First-principles data

Compound & Symmetry & Theory & Bulk elastic modulus [GPa] & measured \\
\hline
Co & Fm-3m & PBE & 222 & bulk modulus = 182 GPa (300 K) \\